Calculations on vanadium at the Al position in rhombohedral perovskite AlBiO$_{3}$ (doped with 7.14% vanadium) with DFT-HSE06 yield a total magnetic moment per cell of 2 Bohr magnetons and a largest local spin magnetic moment μ$_{spin}$ of 1.827 Bohr magnetons.
Calculations on Si at the As position (site 2 of 2) in monoclinic Ga$_{7}$PAs$_{2}$Sb$_{4}$ (space group Cm, monoclinic) (substituted fraction x = 1/6) with SOGGA (remark: doubtful: it includes the strain energy of another functional's geometry) yield a substitution energy E$_{sub}$ of 0.89 eV.
Calculations on the (10-11) facet of rhombohedral In$_{3}$Au$_{3}$Sb (space group R-3, rhombohedral) (film 13.2 angstroms in thickness) with DFT-HSE06 yield an E$_{vac}$ − E$_{F}$ of 4.21 eV.
Calculations on the (11-20) facet of trigonal ordered Ba$_{0.5}$Ca$_{0.5}$AgZn (space group P-3m1, trigonal) (film 4.7 angstroms in thickness) with DFT-r2SCAN yield an E$_{vac}$ − E$_{F}$ of 3.16 eV.
With DFT-r2SCAN, we obtain for tetragonal Al$_{4}$Cu$_{3}$AgLa$_{2}$ (space group P-4m2, tetragonal) a lattice parameter a of 4.316 Å and a lattice parameter c of 10.37 Å.
With DFT-r2SCAN, we obtain for monoclinic Nb$_{2}$Se (space group C2/m, monoclinic) a cell volume per atom of 18.8 Å^3/atom. In the lab, Nb2Se (C2/m) shows a volume of 18.51 Å³/atom (diffraction).
With DFT-PBEsol, we obtain for the (001) facet of celestine (SrSO$_{4}$) (film 3.4 angstroms in thickness) a valence band maximum below the vacuum level of 6.77 eV.
With DFT-PBEsol, we obtain for monoclinic Al$_{2}$Zn$_{4}$Ag$_{3}$ (space group C2/m, monoclinic) a mean density of states in a window of roughly ±0.4 eV centred on E$_{F}$ of 0.311 states/eV per atom.